First-principles data

[SOGGA] coloradoite (mercuric telluride), +2.4% biaxial strain in the (001) plane (remark: without LO-TO splitting): highest phonon wavenumber at q = 0 (without LO–TO splitting) = 111 cm^-1 [lab value: HgTe (zinc blende, F-43m): highest zone-centre phonon 116 cm⁻¹ (film, 1.5 K, resonant Raman scattering)]